Task: estimate the QSGW result for hexagonal perovskite Ba5Ta4O15 (structure relaxed at the r²SCAN level).
Answer: computed Eg 6.13 eV
Measurements on it find a band gap of 3.98 eV (powder, UV-vis diffuse reflectance).

Q: What does r2SCAN meta-GGA give for anti-ReO3 cuprous nitride?
A: The computed Eg is 0.24 eV.
In experiments on it, the optical gap is 1.92 eV (anti-ReO3, UV-vis absorption).

Task: estimate the DFT (PBEsol) result for orthorhombic Gd4GaSbS9 (Aea2).
Answer: computed Eg 1.56 eV
In experiments on Gd4GaSbS9 (Aea2), the band gap is 2.41 eV (orthorhombic).

Task: estimate the an optimally tuned hybrid with spin-orbit coupling result for monoclinic Na2In2SiS6 (Cc) (structure relaxed at the r²SCAN level).
Answer: computed Eg 4.37 eV
When it is measured, the band gap is 3.27 eV (monoclinic).

Task: estimate the PBE0 result for monoclinic gallium chloride (C2/m).
Answer: computed Eg 6.60 eV

Q: What does G0W0 from PBE give for orthorhombic KGaSnSe4 (I222) (r2SCAN+rVV10 optimized structure)?
A: The computed Eg is 3.04 eV.
In the lab, KGaSnSe4 (β, monoclinic) shows a band gap of 1.73 eV (composition K0.996Ga1.038Sn0.963Se4).

Task: estimate the LAK result for Th3P4-type Nd3Te4 (r2SCAN+rVV10 optimized structure) (remark: 4f levels left out).
Answer: computed Eg 0.00 eV

Q: What does r2SCAN0 give for CuSO4·5H2O (P-1)?
A: The computed Eg is 6.02 eV.